Simulation summary

Task: estimate the PBEsol result for dolomite MgCaC2O6 [R-3, No. 148] (at a pressure of 9 GPa).
Answer: volume 9.8 Å³/atom
Experiment gives MgCaC2O6 (R-3) at ambient pressure a volume of 10.71 Å³/atom (diffraction).

Q: What does PBEsol give for antifluorite Li2Se [Fm-3m] (at 3 GPa)?
A: The c44 is 32.79 GPa, the VRH Poisson's ratio is 0.237, the vL (polycrystal) is 5.230 km s⁻¹, the vt (polycrystal) is 3.070 km s⁻¹ and the Debye temperature derived from elastic moduli is 400.3 K.

Task: estimate the PBEsol result for Rh4AlZn3 [Im-3m].
Answer: volume 13.1 Å³/atom

Task: estimate the revPBE result for sinoite (Si2N2O) (under uniaxial strain of +1% in the [010] direction).
Answer: calculated direct band gap 5.255 eV

Task: estimate the r²SCAN+rVV10 result for Sn3HfO8 [Immm, No. 71].
Answer: electron effective mass m* 0.28 m₀

Q: What does GW (G0W0@PBEsol) give for antifluorite Rb2S (at a pressure of 6 GPa)?
A: The calculated direct band gap is 4.732 eV.

Task: estimate the PBEsol result for HfSiC2 [P3m1, No. 156] ((0001)-plane biaxial strain: +0.8%).
Answer: electron effective mass m* 0.33 m₀

Q: What does r²SCAN give for bcc V ((001)-plane biaxial strain: -1%) (remark: doubtful)?
A: The phonon-limited basal-plane resistivity at 300 K is 28.99 micro-ohm cm, the c-axis electron-phonon resistivity at 300 K is 29.48 micro-ohm cm, the EPC constant λ is 1.868 and the 300 K electron mean free path is 1.387 nm.
Experiment gives unstrained V (Im-3m) a resistivity of 19.6 μΩ cm (electrical conductivity) and an electron–phonon coupling constant of 0.6 (empirical, from tunnelling or Tc measurements). Experiment gives unstrained V (bcc, Im-3m) a resistivity of 20 μΩ cm (300 K).

Task: estimate the r²SCAN result for ordered Ta0.5Nb0.5Mo [Cmm2, No. 35].
Answer: volume 16.7 Å³/atom

Q: What does PBEsol give for AlB2-type ScB2 (at a pressure of 10 GPa)?
A: The lattice parameter a is 3.086 Å, the cell parameter along the c axis is 3.424 Å, the crystal density is 3.915 g cm⁻³, the mean nearest-neighbour (NN) spacing is 2.011 Å, the shortest B nearest-neighbour distance is 1.782 Å and the longest B bond length in the first coordination shell is 1.782 Å.
As measured, ScB2 (AlB2 type, P6/mmm) at ambient pressure has a = 3.146, c = 3.517 Å. As measured, ScB2 (P6/mmm) at ambient pressure has a density of 3.667 g/cm³ (X-ray density).

Task: estimate the non-SCC DFTB+LJ (tight binding) result for cubic diamond (C) (remark: doubtful: it includes the strain energy of another functional's geometry).
Answer: energy relative to the P63/mmc phase 218.2 meV atom⁻¹

Task: estimate the r²SCAN result for delta′-NbN [P6_3/mmc, No. 194].
Answer: phonon-limited basal-plane resistivity at 300 K 19.63 micro-ohm cm, c-axis electron-phonon resistivity at 300 K 15.67 micro-ohm cm, EPC constant λ 0.184 and 300 K electron mean free path 15.44 nm
In experiments on NbN (Fm-3m), the electron–phonon coupling constant is 0.906 (by McMillan's formula). In experiments on NbN (fcc, Fm-3m), the resistivity is 78 μΩ cm. In experiments on NbN (δ, cubic, B1 (rock-salt), Fm-3m), the resistivity is 60 μΩ cm.

Task: estimate the PBEsol result for defect chalcopyrite Ga2ZnTe4 [I-4, No. 82] (remark: without LO-TO splitting).
Answer: highest optical phonon frequency at Γ 214 cm⁻¹

Q: What does PBEsol give for chalcopyrite Ga0.5Al0.5N?
A: The Debye temperature derived from elastic moduli is 726.0 K.

Task: estimate the PBE result for ordered HgS0.5Te0.5 [P3m1, No. 156] (using the Cd2STe cell parameters).
Answer: calculated bandgap energy 0.00 eV

Task: estimate the PBEsol result for Ru3TaAl2 [P4/mmm, No. 123] (remark: without LO-TO splitting).
Answer: highest optical phonon frequency at Γ 377 cm⁻¹

Task: estimate the r²SCAN result for TiRuAgAl [I-4m2].
Answer: basal-plane ρλ 9.721 10⁻¹⁶ Ω m² and ρλ figure of merit for c-axis transport 18.25 10⁻¹⁶ Ω m²

Q: What does GFN1-xTB (tight binding) give for AlB3N4 [P-4m2, No. 115] (-2.25% biaxial (100) strain at constant perpendicular cell length)?
A: The strain energy is 17.42 meV atom⁻¹ and the half-trace of the in-plane stress tensor (compression negative) is -18.18 GPa.

Task: estimate the PBEsol result for rock-salt MgO ((111)-plane biaxial strain: +1%) (remark: without LO-TO splitting).
Answer: highest optical phonon frequency at Γ 378 cm⁻¹
Experimentally, unstrained MgO (rocksalt, Fm-3m) has a highest zone-centre phonon of 396 cm⁻¹ (single crystal, 300 K, infrared spectroscopic ellipsometry).

Task: estimate the PET-OMAD-S (machine-learned potential) result for CaB6 [Pm-3m].
Answer: softest optical mode frequency at q = 0 (negative if unstable) 110.7 cm⁻¹

Q: What does LDA give for InHf2C [P6_3/mmc, No. 194] (using the Ti2InC cell parameters)?
A: The average DOS within approximately ±0.2 eV of the Fermi level is 0.257 states/eV per atom.

Q: What does LDA give for CdY [Pm-3m, No. 221]?
A: The volume is 24.1 Å³/atom.
Measurements on it find a volume of 25.72 Å³/atom (diffraction).

Task: estimate the PET-MAD-S 1.6 (machine-learned potential) result for AlIn2P2Sb [I-4m2, No. 119].
Answer: B0 61 GPa

Q: What does SevenNet-0 (machine-learned potential) give for AlRu2Mo [P4/mmm, No. 123]?
A: The VRH shear modulus G is 37.69 GPa, the isotropic Young's modulus in the Voigt–Reuss–Hill (VRH) scheme is 107.9 GPa, the c11 is 311.8 GPa, the c12 is 244.1 GPa, the c13 is 232.5 GPa and the c33 is 331.6 GPa.